Simulation summary

| Formula | Symmetry | Case | Method | Remark | Largest spin moment on one atom [μB] | experimental value |
|---|---|---|---|---|---|---|
| FeLaO3 | R-3c | - | HSE06 | - | 4.131 | FeLaO3 (Pnma): ordered moment 4 μB (for Fe, 290 K, neutron powder diffraction) |
| α-As2Te3 | C2/m | V substituting for Te (site 3 of 3), 1 in 18 | rVV10 | - | 1.432 | - |
| GdBiO3 | Cm | - | r²SCAN | - | 6.749 | - |
| NpOS | P4/nmm | - | HSE12s | - | 2.730 | - |
| MgMnSi | P4/nmm | (100) surface plane, 9.5-Å-thick slab | HSE06 | doubtful: the result may owe much to the strain of another method's geometry | 3.707 | - |
| EuFSbZn | - | (100) film, ca. 8 Å thick, outermost antimony exchanged for phosphorus | HSE06 | - | 6.837 | - |
| F6RbRu | - | (11-20) film, ca. 8 Å thick, outermost fluorine exchanged for bromine | HSE06 | - | 1.805 | - |
| GeMn4S8 | F-43m | (001) surface plane, 4.6-Å-thick slab | HSE06 | - | 4.028 | - |
| NdSF | P4/nmm | (100) surface, 3.9 Å film | r²SCAN | - | 2.965 | - |
| Ba4CrCuF12 | C2/m | - | PBEsol | doubtful: two programs disagree under PBEsol | 2.345 | - |
| F6FeLiRa | P312 | (11-20) surface plane, 8.0-Å-thick slab | EV93 | - | 4.193 | - |
| Fe4NiPt5 | P4/mmm | (110) surface plane, 7.6-Å-thick slab | HISS | doubtful: the cells may be in different spin or electronic states, so their differences needn't come from the stated change | 3.585 | - |